Computed values

Crystal	Symmetry	Case	Functional	Remark	Result	measured
Zn4S3Te	Pmm2	-	r²SCAN	doubtful: it includes the strain energy of another functional's geometry	formation enthalpy -0.62 eV atom⁻¹	-
strontium calcium bismuth iodide SrCaBiI	R3m	-	GGA-PBEsol	-	bulk modulus 24 GPa	-
tungsten vanadium sulfide WV2S6	R-3	-	rVV10	-	bulk modulus 50 GPa	-
lanthanum gold nitride La3AuN3	P4/mmm	-	r²SCAN	-	DOS within ~0.2 eV of EF 0.249 states/eV per atom	-
PtSiS	Pca21	-	PBEsol+SOC	-	calculated lowest direct band-gap energy E_dir 1.427 eV	-
calcium rhodium nickel silicide CaRhNiSi2	I-4m2	-	r²SCAN	-	DOS within ~0.2 eV of EF 0.546 states/eV per atom	-
BaTiS3	P4mm	-	r²SCAN	-	crystal density 4.126 g/cm³; nearest-neighbor distance averaged over all atoms 2.539 Å; cell parameter a 4.799 Å; length of lattice vector c 4.916 Å; average first-shell bond length around the S site 2.380 Å	-
L12 Fe3Ga	-	-	HSE06	-	calculated E_gap 0.00 eV	-
Ba3SrGa4Si4	P-6m2	-	MS-PBEl	-	volume 26.3 Å³ per atom	-
intermetallic Sc2ZnAl	P4/mmm	under biaxial strain of +3% in the (110) plane	HSEsol	-	DOS within ~0.2 eV of EF 0.427 states/eV per atom; ⟨vF⟩ 4.644 10⁵ m/s; energy relative to the unstrained structure 19.79 meV per atom; avg. in-plane stress (+ = tension) 5.280 GPa	-
titanium palladium germanide TiPdGe	P-62m	under biaxial strain of +3.6% in the (0001) plane	LDA	-	volume 15.2 Å³ per atom	unstrained TiPdGe (P-62m): volume = 15.52 Å³/atom (293 K, diffraction)
intermetallic Pd2In3	P-3m1	(0001)-plane biaxial strain: -2.4%, cell clamped out of plane	r²SCAN	doubtful: the k-mesh, or the interpolation on it, may be too coarse	distance from indium to the closest atom in its first coordination shell 2.700 Å	-
Cd3Mg3S2Se4	P-3m1	-	r²SCAN	-	average electron effective mass 0.30 m₀	-
intermetallic YLu5Ru4In2	I4/mmm	-	r2SCAN+SOC	-	DOS within ~0.4 eV of EF 0.449 states/eV per atom; E_mix (ref. Y3Ru2In and Lu3Ru2In, both P4/mmm) 9.013 meV per atom	-
intermetallic IrIn2	C2/m	under biaxial strain of +3% in the (001) plane	r²SCAN	doubtful	energy relative to the unstrained structure 10.94 meV per atom	-
scheelite-type BaWO4	I41/a	+3.6% shear strain between [110] and [001]	PET-OMat-S (machine-learned potential)	-	lowest optical-branch frequency at the BZ center (negative for an imaginary mode) 57.45 cm-1	-
intermetallic MgSc2In	Cmcm	-	optB88-vdW	-	DOS within ~0.2 eV of EF 0.809 states/eV per atom	-
strontium calcium sulfide Sr4CaS5	I4/mmm	-	r2SCAN+D4	-	average high-frequency dielectric constant 4.330; polarization-averaged long-wavelength refractive index 2.081; optical birefringence (extraordinary minus ordinary) 0.001	-
tantalum cobalt silicide TaCoSi	F-43m	-	GGA-PBEsol	without LO-TO splitting	maximum zone-center phonon frequency (no LO-TO splitting) 344 cm-1	-
Rb2Ba2AsSb	P4mm	-	TASK	-	hole conductivity effective mass (directional harmonic mean) 1.606 m₀	-
intermetallic SrMg2Sn2	I4/mmm	-	MACE-MPA-0 (machine-learned potential)	-	formation enthalpy -0.44 eV atom⁻¹	-
Ti2SiN	P63/mmc	-	PET-MAD-S 1.6 (machine-learned potential)	-	lowest optical-branch frequency at the BZ center (negative for an imaginary mode) 122.6 cm-1	-
Zn3Hg3Se2S4	Cm	-	r²SCAN	without LO-TO splitting	maximum zone-center phonon frequency (no LO-TO splitting) 316 cm-1	-
chalcopyrite AgGaTe2	-	under biaxial strain of +3% in the (110) plane	GLLB-SC	-	calculated E_gap 0.66 eV	unstrained AgGaTe2 (chalcopyrite, I-42d): band gap = 1.35 eV
intermetallic BaAg2Pb2	I4/mmm	-	rev-vdW-DF2	-	formation enthalpy -0.24 eV atom⁻¹	-
2H-BaNiO3	P63/mmc	-2% uniaxial strain parallel to [0001]	GGA-PBEsol	-	volume 12.7 Å³ per atom	unstrained BaNiO3 (P63/mmc): volume = 13.20 Å³/atom (diffraction)
Cs6OTe2	P-3m1	-	optPBE-vdW	-	average electron effective mass 0.32 m₀	-
intermetallic Mo4Cu3Pt	Fmm2	at the lattice parameters of Mo4Ir3Pt	HSE06	-	DOS within ~0.2 eV of EF 0.521 states/eV per atom	-
potassium tin sulfide KSnS3	P-1	under biaxial strain of -3% in the (001) plane	r²SCAN	-	longest S bond length in the first coordination shell 2.560 Å; (001) out-of-plane strain 3.147 %	-
cadmium mercury sulfide Cd3Hg2S5	R3m	-3% uniaxial strain parallel to [0001]	r2SCAN+D3(BJ)	-	energy relative to the unstrained structure 4.360 meV per atom; stress along the uniaxial loading direction (positive for tension) -1.786 GPa	-
Ag2CaSnCl6	R3	-	HSE06	-	C33 34.91 GPa; C44 7.66 GPa; Poisson's ratio (Voigt–Reuss–Hill average) 0.386; longitudinal acoustic velocity (polycrystalline average) 3.237 km s⁻¹; aggregate shear-wave velocity VS 1.393 km s⁻¹; Debye temperature from elastic wave velocities 155.7 K	-
intermetallic HfNb4	C2/m	-	GGA-PBEsol	-	cell parameter a 13.78 Å; b 4.604 Å; length of lattice vector c 2.898 Å; crystal density 10.04 g/cm³; nearest-neighbor distance averaged over all atoms 2.820 Å; lattice parameter β (conventional cell) 98.07 deg	-